- BaLiTeF in #129: LDA bulk modulus B 43 GPa
- AuIn5S8 in #216: PBE bulk modulus B 63 GPa
- FeCoGa2 in #4: SevenNet-l3i5 (machine-learned potential) bulk modulus B 116 GPa
- V2FeNiS2 in Pm: PET-OMat-S (machine-learned potential) bulk modulus B 142 GPa
- GeSi5 in #156: PBEsol bulk modulus B 90 GPa
- rock-salt carborundum in #225: PET-OMat-S (machine-learned potential) bulk modulus B 265 GPa [measured: SiC (phase not stated): bulk modulus = 220 GPa (approximate)]
- ordered AgScTe0.5Se1.5 in #42: r2SCAN bulk modulus B 49 GPa
- RbMgBi in #129, on the lattice of KMgBi: PBEsol bulk modulus B 28 GPa
- Ti2NiSi6 in #139: PET-OMat-S (machine-learned potential) bulk modulus B 128 GPa
- InGa4AlN6 in P3m1: GFN1-xTB (tight binding) bulk modulus B 94 GPa
- In2Al3Bi5 in R3m: PET-OMat-S (machine-learned potential) bulk modulus B 34 GPa
- B2 NiSi in Pm-3m: PBEsol bulk modulus B 193 GPa [measured: NiSi (Pnma): bulk modulus = 165 GPa (powder, 300 K, synchrotron X-ray diffraction in a diamond anvil cell)]
- Cd6SSe3Te2 in #12: PET-MAD-S 1.6 (machine-learned potential) bulk modulus B 54 GPa
- TiPtS4 in #10: SevenNet-l3i5+D3(BJ) (machine-learned potential) bulk modulus B 62 GPa
- ε-hafnium(II) hydride: PBEsol bulk modulus B 157 GPa
- InN (indium mononitride): PBEsol bulk modulus B 135 GPa [measured: bulk modulus = 139 GPa (wurtzite, from measured elastic constants)]